Simulation summary

When a neutral missing Te atom (VTe) (site 1 of 3) in Mg₂Cd₂SeTe₃ (#5) (32-atom host supercell) is calculated with HSE, the calculated widest gap in the density of states around EF is 2.105 eV and the calculated electronic gap between occupied and empty levels is 2.105 eV. Experiment gives AgInS2 (I-42d) a band gap of 1.9 eV (chalcopyrite, 298 K, low-temperature form). We ran HSE on tetragonal AgInS₂ and found that its calculated widest gap in the density of states around EF is 1.539 eV and its calculated electronic gap between occupied and empty levels is 1.539 eV. We ran HSE on Fe incorporated on the Sc sublattice (FeSc) (site 2 of 2) in Sc₂PbZrO₆ (#146) (1-in-8 replacement) and found that its calculated widest gap in the density of states around EF is 2.884 eV, its calculated electronic gap between occupied and empty levels is 2.884 eV, its total spin moment per cell is 5 Bohr magnetons and its maximum atom-resolved spin moment is 4.210 Bohr magnetons. When Si incorporated on the As sublattice (SiAs) in Sr₂SbSnAs (#2) (1-in-6 replacement) is calculated with HSE, the calculated widest gap in the density of states around EF is 0.442 eV, the calculated electronic gap between occupied and empty levels is 0.442 eV, the total spin moment per cell is 1 Bohr magnetons and the maximum atom-resolved spin moment is 0.207 Bohr magnetons. We ran RS-DDH on Ga7P6As (Cm) and found that its calculated widest gap in the density of states around EF is 2.029 eV and its calculated electronic gap between occupied and empty levels is 2.029 eV. We ran HSE on Rb₂LiCoCl₆ (#164) and found that its calculated widest gap in the density of states around EF is 3.341 eV and its calculated electronic gap between occupied and empty levels is 3.341 eV. When Sn substituting for Ge (site 4 of 8) in Ge11Si (C2) (1 in 33) is calculated with HSE, the calculated widest gap in the density of states around EF is 0.731 eV and the calculated electronic gap between occupied and empty levels is 0.731 eV. In experiments on undoped Sr2SnO4 (Cmce), the optical gap is 4.6 eV (roughly, at an unstated temperature, by optical absorption). We ran sX-LDA on W substituting for Sn in Sr2SnO4 (P42/ncm) (1 in 4) and found that its calculated widest gap in the density of states around EF is 2.591 eV, its calculated electronic gap between occupied and empty levels is 1.152 eV, its total spin moment per cell is 2 Bohr magnetons and its maximum atom-resolved spin moment is 1.594 Bohr magnetons. We ran HSE on a sheet of CaZnAsCl and found that its calculated widest gap in the density of states around EF is 1.804 eV and its calculated electronic gap between occupied and empty levels is 1.804 eV. We ran r2SCAN0 on Te substituting for Se (site 1 of 2) in Pb8S5Se3 (P-1) (1 in 6) and found that its calculated widest gap in the density of states around EF is 1.579 eV and its calculated electronic gap between occupied and empty levels is 1.579 eV. We ran r2SCAN+rVV10 on a neutral missing O atom (VO) (site 2 of 4) in La₃CuO₆ (#36) (40-atom host supercell) and found that its calculated widest gap in the density of states around EF is 1.885 eV and its calculated electronic gap between occupied and empty levels is 0.356 eV. We ran HISS on Bi₂InSe₄I (#12) and found that its calculated widest gap in the density of states around EF is 2.081 eV and its calculated electronic gap between occupied and empty levels is 2.081 eV. Experimentally, undoped ZnO (wurtzite, P63mc) has a band gap of 3.2 eV. When a neutral missing O atom (VO) (site 2 of 5) in ZnO (#156) (30-atom host supercell) is calculated with r²SCAN, the calculated widest gap in the density of states around EF is 1.439 eV and the calculated electronic gap between occupied and empty levels is 1.439 eV. When a neutral missing N atom (VN) (site 3 of 3) in Ga₅AlN₅As (#143) (36-atom host supercell) is calculated with HSE, the calculated widest gap in the density of states around EF is 1.471 eV, the calculated electronic gap between occupied and empty levels is 0.447 eV, the total spin moment per cell is 1 Bohr magnetons and the maximum atom-resolved spin moment is 0.132 Bohr magnetons. Measurements on undoped Zn2SiO4 (willemite, R-3) find a band gap of 5.4 eV. When Au substituting for Si in Zn2SiO4 (I-42d) (1 in 4) is calculated with r²SCAN (remark: doubtful), the calculated widest gap in the density of states around EF is 1.274 eV. In the lab, undoped LaPO4 (P21/c) shows an optical gap of 8.0 eV (host exciton creation energy near 10 K). We ran r2SCANh on a neutral missing La atom (VLa) in monoclinic LaPO₄ (24-atom host supercell) and found that its calculated widest gap in the density of states around EF is 4.924 eV, its calculated electronic gap between occupied and empty levels is 0.675 eV, its total spin moment per cell is 3 Bohr magnetons and its maximum atom-resolved spin moment is 0.506 Bohr magnetons.